Calculated properties

crystal, space group, case, functional, remark, volume [Å³/atom], observed
rhombohedral Li4AgCl5, R3m, -, DFT-PBEsol, -, 21.2, -
tetragonal Sr2HgP2, I4/mmm, -, BLYP, -, 33.1, -
tetragonal Ta2V, P4/nmm, -, DFT-PBEsol, -, 16.2, -
Zr2Ni2Ga, Cmmm, -, SevenNet-l3i5 (machine-learned potential), -, 16.3, -
monoclinic Y2TeSeF2, C2/m, -, PET-MAD-S 1.6 (machine-learned potential), -, 22.7, -
ZnF2, R-3m, -, optB88-vdW, -, 11.8, ZnF2 (P42/mnm): volume = 11.55 Å³/atom (diffraction)
orthorhombic gallium orthoniobate (GaNbO4), Pnc2, -, DFT (r2SCAN), -, 10.6, GaNbO4 (C2): volume = 12.59 Å³/atom (diffraction)
orthorhombic yttrium orthoniobate (YNbO4), Cmcm, -, MACE-MPA-0 (machine-learned potential), -, 17.0, YNbO4 (C2/c): volume = 12.36 Å³/atom (diffraction)
Ta2P3, P-6m2, -, rev-vdW-DF2, -, 16.8, -
cubic VIr3, Pm-3m, -, hybrid DFT (HSE06), -, 13.7, volume = 13.83 Å³/atom (diffraction)
Fe2CoPb, F-43m, -, AM05, -, 13.5, -
cubic calcium fluorotitanate (CaTiF6), Fm-3m, -1% strain applied along the [110] axis, SevenNet-l3i5 (machine-learned potential), -, 18.0, unstrained CaTiF6 (R-3m): volume = 16.99 Å³/atom (diffraction)
CsPSSe2, Immm, +1.6% uniaxial strain along [100], MS1, -, 37.2, -
rhombohedral Rb4AgH5, R-3m, -, DFT-PBEsol, -, 20.8, -
tetragonal Rb2Ca2SbBi, P4mm, -3% strain applied along the [100] axis, DFT (r2SCAN), -, 41.3, -
cubic ordered Al0.25In0.75Se, Pm-3m, -, DFT (r2SCAN), -, 24.0, -
rhombohedral Pb3ZnSnTe5, R3m, -, rev-vdW-DF2, -, 32.9, -
Al2SSe2, I41md, -, DFT (LDA), -, 25.9, -
orthorhombic HfTaSi, Ima2, -, BEEF-vdW, -, 17.3, -
monoclinic ordered Cd0.75Hg0.25S0.25Se0.75, Pm, -, Stillinger-Weber (force field), -, 27.0, -
trigonal ZrMoSe3Te, P3m1, -, r²SCAN+rVV10, -, 24.0, -
ScInS3, P21/m, +0.75% uniaxial strain along [010], PET-OMat-S+D3(BJ) (machine-learned potential), -, 23.6, -
TbSBr, Pmmn, -, rVV10, not the ground state, 29.5, -
monoclinic NaNbOCl4, C2, -, rVV10, -, 22.9, -
orthorhombic disilver telluride (Ag2Te), P212121, -, DFT-PBEsol, -, 22.0, "Ag2Te (P21/c): volume = 22.56 Å³/atom (297 K, diffraction)"
rhombohedral LaZrN2, R-3m, -, rev-vdW-DF2, -, 14.7, -
rhombohedral ordered Rb0.8K0.2H, R-3m, -, PET-OMat-S (machine-learned potential), -, 26.7, -
2H-VS2, P63/mmc, -, DFT (LDA), doubtful, 15.9, -
monoclinic InGa2AsSb2, Cm, -, PET-MAD-S 1.6 (machine-learned potential), -, 28.6, -
monoclinic In3Al2SbTe6, C2/m, -, DFT-PBEsol, -, 28.5, -
Au8SeF6, R-3, -, DFT (r2SCAN), -, 16.1, -
C54 titanium disilicide, Fddd, -1.2% strain applied along the [100] axis, TM, -, 13.6, unstrained TiSi2 (Fddd): volume = 14.14 Å³/atom (diffraction)